Task: estimate the SevenNet-0 (machine-learned potential) result for PtZnAgSb (F-43m).
Answer: volume 19 Å³/atom

Task: estimate the DFT (PBEsol) result for NaMoAl2F6 (Fm-3m).
Answer: net moment 0.3 μB/atom

Q: What does HSE06 hybrid DFT give for MgNi2Ga (P4/mmm)?
A: The elastic constant C13 is 111.0 GPa, the elastic constant C33 is 123.7 GPa, the elastic constant C44 is 87.03 GPa and the Poisson's ratio (Hill average) is 0.351.

Task: estimate the MACE-MPA-0 (machine-learned potential) result for LiIrSe2 (P-3m1) (remark: without LO-TO splitting).
Answer: top optical phonon 217 cm-1

Task: estimate the r2SCAN-L result for YPd2P2 (P4/mmm).
Answer: energy of formation -0.9 eV/atom

Task: estimate the HSE06 hybrid DFT result for beta-WP2 (-2% biaxial strain in the (001) plane).
Answer: volume 14 Å³/atom
Experimentally, unstrained WP2 (Cmc21) has a volume of 14.64 Å³/atom (diffraction).

Q: What does DFT-LDA give for MgCd2HgTe4 (Amm2)?
A: The mean electron mass is 0.04 m_e.

Task: estimate the HSE03 result for NiAg8 (I4/mmm).
Answer: density of states within about 0.2 eV of the Fermi level 0.263 states/eV per atom